{"compound": "spinel zinc indate", "space_group": "Fd-3m", "method": "DFT (PBEsol)", "remark": "without LO-TO splitting", "highest zone-center phonon frequency [cm⁻¹]": 575}
{"compound": "CdMnSe2", "space_group": "Pm", "system": "(100) biaxial strain, ε_∥ = +3%, ε_⊥ = 0", "method": "DFT (PBEsol)", "mean electron effective mass [electron masses]": 0.13}
{"compound": "rhombohedral lanthanum aluminum oxide", "space_group": "R-3c", "method": "HSE06@PBE", "theoretical band gap [eV]": 5.85, "lab value": "band gap = 5.6 eV (perovskite)"}
{"compound": "LaYH2O4", "space_group": "Pm", "method": "DFT (PBE)", "mean electron effective mass [electron masses]": 0.54}
{"compound": "KBiO2", "space_group": "R-3m", "method": "DFT-LDA", "hole mass (harmonic mean over directions) [m_e]": 2.409, "shear modulus (Hill average) [GPa]": 43.51, "Young's modulus (Hill average) [GPa]": 111.2, "elastic constant C11 [GPa]": 158.6, "elastic constant C12 [GPa]": 56.97}
{"compound": "ordered Sn0.2Ge0.7Si0.1", "space_group": "R3m", "method": "MACE-MPA-0 (machine-learned potential)", "bulk modulus [GPa]": 63}
{"compound": "CLYC (cesium lithium yttrium chloride)", "system": "at 1.5 GPa", "method": "DFT (PBE)", "lattice constant a [Å]": 10.39, "density [g/cm³]": 3.400, "mean distance to the nearest neighbour [Å]": 2.797, "lab value": "Cs2LiYCl6 (Fm-3m) at ambient pressure: density = 3.31 g/cm³; Cs2LiYCl6 (elpasolite (cubic K2NaAlF6 type), Fm-3m) at ambient pressure: a = 10.479 Å (powder X-ray diffraction)"}
{"compound": "Ag3AlGa2S3Se3", "space_group": "Cm", "method": "r2SCAN+D3(BJ)", "mean distance from the Ag site to its 4 nearest neighbours [Å]": 2.632}
{"compound": "Rb3K3Au2O2", "space_group": "P-4m2", "method": "DFT (PBEsol)", "theoretical band gap [eV]": 0.21}
{"compound": "ordered W0.5Mo0.5N", "space_group": "P3m1", "system": "at 4 GPa", "method": "DFT (PBE)", "density of states within about 0.2 eV of the Fermi level [states/eV per atom]": 0.332}
{"compound": "CoNi3GeSi3", "space_group": "Pm", "system": "biaxial ε_∥ = +3%, (010) plane", "method": "DFT-LDA", "volume [Å³ per atom]": 11.8}
{"compound": "Mn6PtAl2", "space_group": "P-62m", "system": "at 5 GPa", "method": "DFT (PBEsol)", "remark": "doubtful", "volume [Å³ per atom]": 11.5}
{"compound": "GaAlO3", "space_group": "Cm", "system": "+3% uniaxial strain along [001]", "method": "DFT (PBEsol)", "hole mass (harmonic mean over directions) [m_e]": 3.193, "energy relative to the unstrained cell [meV/atom]": 6.347, "uniaxial stress, positive in tension [GPa]": 6.856}
{"compound": "ordered SnS0.5Te0.5", "space_group": "P4/mmm", "system": "at 0.5 GPa", "method": "DFT (PBEsol)", "remark": "without LO-TO splitting", "highest zone-center phonon frequency [cm⁻¹]": 118}
{"compound": "2H-copper scandium oxide", "method": "hybrid DFT (HSE06)", "theoretical smallest direct gap [eV]": 3.858, "lab value": "CuScO2 (3-layer polytype, R-3m): optical gap = 3.88 eV (powder, UV-vis absorption spectra)"}
{"compound": "2H-copper(I) aluminate", "method": "MACE-MPA-0 (machine-learned potential)", "lowest optical phonon at the zone centre (negative if imaginary) [cm⁻¹]": 74.26}